Calculated properties

Formula	Space group	Theory	ΔHf [eV/atom]	expt.
sperrylite (platinum diarsenide)	-	r2SCAN	-0.59	formation enthalpy = -176 kJ/mol (give or take 0.051, at 298 K, from decomposition pressures by torsion effusion)
Ti3P-type Ta₃Ge	-	r2SCAN+rVV10	-0.34	-
Pd₂AuPb	P4/mmm	r2SCAN	-0.18	-
Ag₇V₈O₂₄	C2	r2SCAN	-1.87	-
ScZr₃C₂	P3̄m1	r2SCAN	-0.69	-
AgAu2V3O12	C2/c	r2SCAN	-1.45	-
Sr₃PtHfSnO₉	P2₁/c	r2SCAN	-2.62	-
Al2TeO6	P321	HSE06	-2.16	-
NaYOs₃Si₃	P4/nmm	r2SCAN	-0.56	-
Pt₄Au₃In	P4/mmm	r2SCAN	-0.15	-
HgOS	R-3m	r2SCAN+rVV10	-0.69	-
Mg₁₅ZrTi₁₆O₄₈	R3	r2SCAN	-3.22	-